Calculated properties

[HSEsol] Y2ScAlO6, (11-20)-oriented film, about 8 Å thick, with Se for the outermost O: ionization potential = 7.45 eV
[LDA] orthorhombic chromium(II) iodide, freestanding sheet, 2 layers (remark: doubtful): work function = 4.23 eV
[SevenNet-0 (machine-learned potential)] Si2CGe (R3m, #160), neutral Li at an interstitial site, 32-atom cell, from the pure elements (remark: doubtful: it relaxed to a cell whose proportions differ from the given one's by over 8%): formation energy = -0.51 eV
[PET-OMat-S (machine-learned potential)] rock-salt lead selenide (Fm-3m, #225), Ga substituting for Pb, 1 in 16: substitution energy = 0.80 eV
[vdW-DF] MnZnCl4 (C2/m, #12), freestanding sheet, 2 layers: magnetic moment = 0.83 μB/atom
[GGA-PBEsol] HfZr3Nb2C3N3 (Pm, #6): theoretical band gap = 0.00 eV
[GGA-PBEsol] Zr2VN3(10-10) surface (P-3m1, #164), 5.4 Å film (remark: doubtful): surface energy = 2.39 J/m2
[GGA-PBE] WCr2Si6(001) surface (C222, #21), 19.2 Å film (remark: doubtful): work function = 4.22 eV
[GGA-PBE] PtNiSi(110) surface (F-43m, #216), 9.8 Å film: density of states within about 0.2 eV of the Fermi level = 0.443 states/eV per atom
[SevenNet-l3i5 (machine-learned potential)] Mo6C5 (C2/m, #12): shear modulus (Hill average) = 69.59 GPa, Young's modulus (Hill average) = 191.1 GPa, Poisson's ratio (Hill average) = 0.373, longitudinal speed of sound in a polycrystal = 6.353 km/s, transverse speed of sound in a polycrystal = 2.860 km/s, elastic Debye temperature = 428.2 K
[WC] Li4Mn3FeAs4O16 (Pm, #6) (remark: not the ground state): magnetic moment = 0.68 μB/atom
[GGA-PBEsol] wurtzite indium antimonide(10-10) surface, 11.9 Å film: mean distance to the nearest neighbour = 2.798 Å, distance between the film's outermost nuclei = 9.943 Å, shortest distance between two atoms = 2.751 Å
[GGA-PBEsol] Tl2SrPbI6 (C2/m, #12): volume = 40.4 Å³/atom
[GGA-PBEsol] FeB-type manganese monoboride(001) surface, 6.1 Å film: mean distance to the nearest neighbour = 1.916 Å, distance between the film's outermost nuclei = 4.910 Å, shortest distance between two atoms = 1.706 Å
[GGA-PBE] Al2TaNbO8 (Immm): mean distance from Ta to its 6 nearest neighbours = 1.989 Å
[PBE+D3(BJ)] MoSeTe (P-3m1, #164): theoretical smallest direct gap = 1.271 eV
[r²SCAN+D3(BJ)] LaSO(110) surface (Cmce, #64), 8.0 Å film: surface energy = 1.16 J/m2
[GGA-PBE] platinum digermanide (PtGe2) (Pnnm, #58), (100) slab, 14.6 Å film: density of states within about 0.2 eV of the Fermi level = 0.435 states/eV per atom
[GGA-PBEsol] CoNi3 (I4/mmm, #139): theoretical band gap = 0.00 eV
[rSCAN] beta-lithium phosphate, Mn substituting for Li (site 1 of 2), 16.7% Mn: net spin moment of the cell = 4 μB
[HSE06@PBE] zirconium germanate (ZrGeO4) (I-4m2, #119), (100) slab, 3.9 Å film: theoretical band gap = 4.86 eV
[MACE-MPA-0 (machine-learned potential)] ScInGa3AlN6 (Cm, #8): shear modulus (Hill average) = 67.78 GPa, Young's modulus (Hill average) = 175.1 GPa, highest zone-centre vibration of the computed cell = 701.5 cm⁻¹, energy of mixing from In2Ga3AlN6 and Sc2Ga3AlN6 in the Cm structure = -6.525 meV/atom
[PBE+D3(BJ)] ordered PtSSe0.5Te0.5 (P3m1, #156), Br substituting for S (site 2 of 2), 1 in 8: lattice constant a = 3.776 Å, lattice constant c = 9.674 Å, mean distance from the doped site to its 3 nearest neighbours = 2.647 Å, change in volume per atom = 2.233 %
[GGA-PBE] ordered SnSe0.25S0.75 (Pm, #6): theoretical band gap = 0.66 eV [measured: SnSe0.25S0.75 (alloy, orthorhombic, Pnma): smallest direct gap 1.2 eV (film, UV-Vis transmission)]